Computed values

Crystal & Space group & System & Functional & Remark & Result & lab value \\
\hline
Zn2SnSiO6 & R3 & - & rigid-ion Morse (force field) & - & bulk elastic modulus 218 GPa & - \\
BiLiO3 & R-3c & under an applied pressure of 7.5 GPa & PBE0@PBE & - & calculated lowest direct bandgap 2.859 eV & BiLiO3 (Pccn) at ambient pressure: band gap 1.63 eV \\
tetragonal perovskite TiBaO3 & - & (110) biaxial strain, ε = -0.8% & rigid-ion Morse (force field) & doubtful & E_strained − E_unstrained 1.779 meV per atom; mean biaxial stress (tension positive) -2.838 GPa & - \\
Ga3B3N5As & P3m1 & - & revPBE & doubtful & mean density of states in a window of roughly ±0.4 eV centred on EF 0.108 states/eV per atom & - \\
ScAlO3 perovskite & Pnma & +1.2% biaxial strain in the (001) plane & PBE & - & E_strained − E_unstrained 3.163 meV per atom; mean biaxial stress (tension positive) 4.680 GPa & - \\
NbTaC2 & R-3m & under an applied pressure of 6 GPa & PBE & - & calculated band gap 0.00 eV & - \\
TiS2 & P-3m1 & +3% biaxial (0001) strain at constant perpendicular cell length & PBE+D3(BJ) & - & frequency of the lowest Γ-point optical mode (negative values denote imaginary frequencies) 131.7 cm⁻¹ & - \\
GeBi2SeTe3 & R3m & - & r2SCAN+rVV10 & doubtful: it includes the strain energy of another functional's geometry & E_form -0.01 eV/atom & - \\
MoSnTe4 & P3m1 & under an applied pressure of 4 GPa & rev-vdW-DF2 & - & a-axis length 3.578 angstrom; c-axis length 13.88 angstrom; density ρ 7.827 g/cc; nearest-neighbor distance averaged over all atoms 2.879 angstrom; mean Te-site bond distance (CN = 3) 2.881 angstrom & - \\
MnVTa2 & P2/m & (001) biaxial strain, ε = -2% & PBE & - & a-axis length 2.774 angstrom; b 4.120 angstrom; c-axis length 5.337 angstrom; density ρ 12.92 g/cc; nearest-neighbor distance averaged over all atoms 2.599 angstrom; d_min(Mn–first shell) 2.587 angstrom & - \\
Sr3Ru2O7 & I4/mmm & - & LDA & - & mean density of states in a window of roughly ±0.4 eV centred on EF 0.609 states/eV per atom; spin polarization near the Fermi level -6.80 %; largest atomic spin magnetic moment 0.864 Bohr magnetons & - \\
SiGe & P3m1 & (11-20) biaxial strain, ε = +3% & PBEsol & - & a-axis length 4.010 angstrom; c-axis length 19.79 angstrom; density ρ 3.723 g/cc; nearest-neighbor distance averaged over all atoms 2.420 angstrom; d_min(Si–first shell) 2.394 angstrom; distance from Si to its farthest first-shell neighbor 2.464 angstrom & - \\
Zr4SSe7 & Pm & - & rev-vdW-DF2 & - & calculated lowest direct bandgap 0.251 eV & - \\
HfTiO4 & Cmmm & - & PBEsol+U & - & mean atomic volume 11.4 Å^3/atom & - \\
Hf6CO & P312 & - & PBEsol & - & mean density of states in a window of roughly ±0.2 eV centred on EF 0.428 states/eV per atom & - \\
Ge2SbS2I3 & Cmcm & at 2 GPa & rev-vdW-DF2 & - & a-axis length 4.088 angstrom; b 13.28 angstrom; c-axis length 15.49 angstrom; density ρ 5.623 g/cc; nearest-neighbor distance averaged over all atoms 2.738 angstrom; d_min(I–first shell) 2.996 angstrom & - \\
SnNaP & P4/nmm & - & revPBE & - & calculated band gap 0.00 eV & SnNaP (P63mc): band gap 0.95 eV (powder, diffuse reflectance) \\
MoTi3Si4 & Pmmm & (010) biaxial strain, ε = -2.25% & r2SCAN & - & mean atomic volume 14.1 Å^3/atom & - \\
Si2C3 & R3m & - & GFN1-xTB (tight binding) & - & mean atomic volume 10.4 Å^3/atom & - \\
Mg2Pt & P6222 & +2% biaxial strain in the (10-10) plane & r2SCAN & - & mean atomic volume 19.2 Å^3/atom & - \\
SnLi2Mg & Fm-3m & - & LDA & - & E_form -0.39 eV/atom & - \\
TaTi2HfO8 & Cmmm & - & PBEsol & doubtful & mean density of states in a window of roughly ±0.4 eV centred on EF 0.343 states/eV per atom; spin polarization near the Fermi level 53.88 % & - \\
TiTaMo2 & P4/mmm & - & PET-OMat-S (machine-learned potential) & - & mean atomic volume 16.4 Å^3/atom & - \\
YLi2 & Fd-3m & - & LDA & - & mean density of states in a window of roughly ±0.2 eV centred on EF 0.860 states/eV per atom; Hill-averaged shear modulus GH 9.11 GPa; E_VRH 24.62 GPa; C11 42.97 GPa; C12 19.95 GPa; C44 7.79 GPa & - \\